BeZnS₂, film, in (010) orientation,, approximately 7 Å thick, {110} in cubic notation, with selenium replacing the outermost sulfur by PBEsol → ionization energy 5.97 eV
Ca₃W₂N₆ (101) surface (I4/mmm), 7.6 Å thick layer by r2SCAN → ionization energy 4.40 eV
ZrS₂ (100) surface (P2₁/m), 4.8 Å thick layer by EV93 → ionization energy 5.65 eV; vs experimental value: ZrS2 (P-3m1): ionisation energy 6.9 eV (single crystal, (001) face, photoemission threshold)
In2Al3Sb5 (I-4m2), (100) surface, 8.9 Å film by PBEsol → ionization energy 4.73 eV